Computed values

- 4H-C: Tersoff (force field) V/N 6 A^3/atom; vs experiment: C (Fd-3m): volume = 5.67 Å³/atom (293 K, diffraction)
- ZrSSe, two-dimensional crystal: hybrid DFT (HSE06) calculated band gap E_g 1.3 eV
- CdPb5O6, sheet, +1% uniaxial strain in its plane, at right angles to a shortest lattice vector: GLLB-SC calculated band gap E_g 4.4 eV
- CrB4 (space group Immm), biaxially strained by +1% in the (010) plane: DFT (PBEsol) V/N 7 A^3/atom; vs experiment: unstrained CrB4 (Immm): volume = 7.48 Å³/atom (293 K, diffraction)